{"formula": "CoPt2Pd", "sg": "#123", "xc": "PBEsol", "remark": "doubtful", "magnetocrystalline anisotropy energy (positive for an easy axis) [meV atom⁻¹]": 1.039, "E_MCA/V (easy axis positive) [MJ/m³]": 12.02}
{"formula": "C18H4Cl4As4S4", "sg": "#2", "case": "at 2 GPa", "xc": "MACE-MPA-0+D3(BJ) (machine-learned potential)", "remark": "without LO-TO splitting", "highest phonon wavenumber at q = 0 (without LO–TO splitting) [1/cm]": 3099}
{"formula": "Ti6GeSb", "sg": "#200", "xc": "MACE-MPA-0 (machine-learned potential)", "average volume per atom [Å³/atom]": 17}
{"formula": "Ba2BiPO2Te3", "sg": "Cm", "xc": "r2SCAN", "mass per unit volume [g/cm³]": 5.880, "average nearest-neighbor distance ⟨d_NN⟩ [Å]": 2.411, "lattice parameter a [Å]": 14.48, "unit cell dimension b [Å]": 4.298, "c-axis length [Å]": 10.05, "β angle of the conventional unit cell [deg]": 122.9}
{"formula": "Ge4SiC", "sg": "P3m1", "xc": "r2SCAN", "lattice parameter a [Å]": 3.723, "c-axis length [Å]": 9.256, "mass per unit volume [g/cm³]": 4.942, "average nearest-neighbor distance ⟨d_NN⟩ [Å]": 2.215, "minimum distance from Si to its nearest neighbors [Å]": 2.213, "distance from Si to its farthest first-shell neighbor [Å]": 2.381}
{"formula": "In3Ga2PAs4", "sg": "Cm", "xc": "r2SCAN", "average volume per atom [Å³/atom]": 26}
{"formula": "TiSn2S3Se3", "sg": "#146", "case": "+1% uniaxial strain along [11-20]", "xc": "PET-OMat-S+D3(BJ) (machine-learned potential)", "strain energy per atom [meV atom⁻¹]": 0.626, "uniaxial normal stress (compression negative) [GPa]": 0.867}
{"formula": "Pt2In", "sg": "#194", "xc": "LDA", "density of states within about 0.2 eV of the Fermi energy [states/eV per atom]": 0.313}
{"formula": "CrFe2Ru", "sg": "#119", "xc": "PBEsol+DMFT", "highest long-lived on-site d-electron moment in the paramagnetic (PM) phase [μ_B]": 0.786, "largest instantaneous d-electron local moment [μ_B]": 2.068, "quasiparticle mass enhancement factor m*/m_b": 1.849}
{"formula": "Sc2Te3 (scandium(III) telluride)", "sg": "#70", "case": "at 2 GPa", "experiment": "Sc2Te3 (Fddd) at ambient pressure: volume 29.41 Å³/atom (298 K, diffraction)", "xc": "HSE06", "average volume per atom [Å³/atom]": 29}
{"formula": "Sr3BiO6", "sg": "R-3", "xc": "r2SCAN", "remark": "doubtful: the average over energy may be far from the value at the Fermi level itself, and can even change the other way", "density of states within about 0.2 eV of the Fermi energy [states/eV per atom]": 1.199}
{"formula": "YScAu2Ge2", "sg": "P3m1", "xc": "r2SCAN", "average volume per atom [Å³/atom]": 20}
{"formula": "CaSn2Te3", "sg": "#164", "case": "+1% biaxial strain in the (0001) plane", "xc": "GLLB-SC", "calculated E_g [eV]": 1.1}
{"formula": "CuSiO3 (copper metasilicate)", "sg": "#161", "xc": "MACE-MPA-0 (machine-learned potential)", "formation energy per atom [eV atom⁻¹]": -1.7}
{"formula": "Hf2VNiSi4", "sg": "Pmm2", "xc": "r2SCAN", "formation energy per atom [eV atom⁻¹]": -0.3}
{"formula": "TaCo3Al2", "sg": "#123", "xc": "PBEsol", "average volume per atom [Å³/atom]": 12}
{"formula": "Al2TeSe2", "sg": "#1", "xc": "MGGAC", "electron effective mass [m_0]": 0.41}
{"formula": "Al5SeS4", "sg": "#71", "xc": "PBEsol", "density of states within about 0.2 eV of the Fermi energy [states/eV per atom]": 0.420}
{"formula": "MnCoIn", "sg": "#107", "xc": "HISS", "density of states within about 0.2 eV of the Fermi energy [states/eV per atom]": 0.332, "spin polarization around the Fermi energy [%]": -41.08, "maximum atom-resolved spin moment [μ_B]": 4.004}
{"formula": "Ba2Bi2O5", "sg": "P21/c", "xc": "PBEsol", "calculated direct gap E_g,dir [eV]": 1.980}
{"formula": "wurtzite ZnO", "sg": "P63mc", "case": "-2.4% biaxial strain in the (10-10) plane", "xc": "PET-OMat-S+D3(BJ) (machine-learned potential)", "strain energy per atom [meV atom⁻¹]": 7.816, "average in-plane stress (tensile positive) [GPa]": -4.156}
{"formula": "GdY3Ga4O12", "sg": "#6", "xc": "SevenNet-0 (machine-learned potential)", "average volume per atom [Å³/atom]": 11}
{"formula": "Ru6PtNi2", "sg": "P-3m1", "xc": "HSE06", "calculated E_g [eV]": 0.0}
{"formula": "Hf6AlGaN", "sg": "#156", "xc": "PET-OMat-S (machine-learned potential)", "remark": "without LO-TO splitting", "highest phonon wavenumber at q = 0 (without LO–TO splitting) [1/cm]": 497}
{"formula": "Mn2SiGe", "sg": "#4", "xc": "HSE06", "density of states within about 0.2 eV of the Fermi energy [states/eV per atom]": 0.300, "spin polarization around the Fermi energy [%]": -13.87, "maximum atom-resolved spin moment [μ_B]": 2.804}
{"formula": "Pb5MgSe3Te3", "sg": "#156", "xc": "HSE06", "calculated E_g [eV]": 0.9}
{"formula": "SrCo3O4", "sg": "#65", "xc": "r2SCAN-L", "magnetic moment per atom [Bohr magnetons per atom]": 0.6}
{"formula": "Ti7Co", "sg": "#229", "xc": "PET-OMat-S (machine-learned potential)", "formation energy per atom [eV atom⁻¹]": 0.0}
{"formula": "ZnBe2S3", "sg": "Cc", "xc": "PBEsol", "calculated E_g [eV]": 2.9}
{"formula": "C18H14O2S2", "sg": "#2", "case": "at 1 GPa", "xc": "rev-vdW-DF2", "hole effective mass m_h* harmonically averaged over directions [m_0]": 1.475}
{"formula": "CaTiPt6", "sg": "#123", "xc": "r2SCAN", "average volume per atom [Å³/atom]": 16}
{"formula": "PbB2HfO6", "sg": "#148", "xc": "RPA@r2SCAN", "formation energy per atom [eV atom⁻¹]": -2.7}